Calculated properties

Within PET-OMat-S (machine-learned potential), GaTi3N in P4/mbm is found to have a V/N of 13.9 Å3/atom. Within DFT (PBEsol), rutile TiO2 is found to have a V/N of 10.4 Å3/atom. Experimentally, TiO2 (P42/mnm) has a volume of 10.39 Å³/atom (300 K, diffraction). Within HSE06 hybrid DFT, MgKSbCl6 in P312 is found to have a V/N of 30.4 Å3/atom. Within HSE06 hybrid DFT, Al3Ga2AgLi3 in P-62m is found to have a V/N of 16.2 Å3/atom. Within SG4, Ir3CoCe2B4C2 in C222 is found to have a V/N of 12.0 Å3/atom. Within HSE06 hybrid DFT, Pb4AgLi3Te4F4 in I-42m is found to have a V/N of 22.2 Å3/atom. TlCl3 in C2/m was studied in PET-OMat-S+D3(BJ) (machine-learned potential), where its V/N equals 28.4 Å3/atom. BiAuSr2 in Fm-3m was studied in HSE06 hybrid DFT, where its V/N equals 31.9 Å3/atom. Sn2MnTiSr6O14 in Amm2 was studied in PET-OMat-S (machine-learned potential), where its V/N equals 13.9 Å3/atom. InAu4Si in P-1 was studied in MACE-MPA-0 (machine-learned potential), where its V/N equals 19.9 Å3/atom. Fe3C-type Pt3Si was studied in PET-OMAD-S (machine-learned potential), where its V/N equals 14.6 Å3/atom. Within MACE-MPA-0 (machine-learned potential), Al5TiRh2Cu4 in I4/mmm is found to have a V/N of 13.4 Å3/atom.